Simulation summary

formula & space group & case & theory & remark & magnetic moment [μB per atom] & experiment \\
\hline
trigonal Ir5Co7 & P3m1 & - & HSE & not the ground state & 1.42 & - \\
orthorhombic Cr3Rh13 & Amm2 & 4 GPa & GGA-PBEsol & - & 0.13 & - \\
tetragonal Mn2SnAl & P4/mmm & - & DFT-LDA & - & 1.24 & - \\
tetragonal FePt2Ni & P4/mmm & +1.5% biaxial strain parallel to (001) & rMS-RPBEl & - & 1.27 & - \\
KErO2 & R-3m & +0.8% uniaxial strain along [0001] & GGA-PBEsol & - & 0.75 & - \\
orthorhombic Nb2MoIr3Co6 & Pmmm & -2.4% biaxial strain parallel to (001) & GGA-PBEsol & - & 0.00 & - \\
monoclinic CdMnSe2 & Cm & -1.6% biaxial strain parallel to (001) & GGA-PBEsol & - & 0.00 & - \\
tetragonal CoPt7 & I4/mmm & -0.8% biaxial strain parallel to (001) & GGA-PBEsol & - & 0.43 & - \\
Fe2CoPtNi2 & P4mm & - & DFT-LDA & - & 1.36 & - \\
Cr3Hf4 & I4/mmm & - & r²SCAN & - & 0.49 & - \\
trigonal MnNi3Ga2 & P-3m1 & parallel spin alignment & DFT-LDA & - & 0.61 & - \\
hexagonal EuCl3 & P6_3/m & - & GGA-PBEsol & - & 1.50 & - \\
hexagonal CoPd5 & P-62m & ↑↑↓ & DFT-LDA & - & 0.22 & - \\
monoclinic FeS2I & C2/m & +4.5% biaxial (001) strain at constant perpendicular cell length & GAM & - & 0.00 & - \\
tetragonal CrMoO6 & P4/mmm & keeping the WMoO6 lattice & r²SCAN & - & 0.00 & - \\
TlMnF3 & Pm-3m & -2% uniaxial strain along [001] & PBEsol+SOC & - & 0.00 & - \\
tetragonal AlCoNi2C & P4/mmm & - & GGA-PBEsol & - & 0.12 & - \\
orthorhombic CrTe2 & Pnnm & - & HSE & not the ground state & 0.00 & CrTe2 (P-3m1): saturation moment per atom 0.5667 μB \\
monoclinic FeSi & P2_1/c & under uniaxial strain of +1.6% in the [100] direction & DFT-LDA & - & 0.39 & unstrained FeSi (phase not stated): saturation moment per atom 0.1 μB (5 K, disordered alloy, per Fe atom, magnetisation measurements) \\
orthorhombic Fe5Pt4Pd & Pmmm & 8 GPa & GGA-PBEsol & - & 1.58 & - \\
Ti2FeIr2CuGa2 & P-4m2 & -1.5% biaxial strain in the (001) plane, other dimensions held & GGA-PBEsol & - & 0.05 & - \\
Cr3Al2B2 & Cmmm & - & GGA-PBEsol & not the ground state & 0.37 & - \\
orthorhombic Pd2CoNi4 & Imm2 & - & HSE & - & 0.88 & - \\
rhombohedral MnPd2Al4 & R-3m & - & DFT-LDA & - & 0.24 & - \\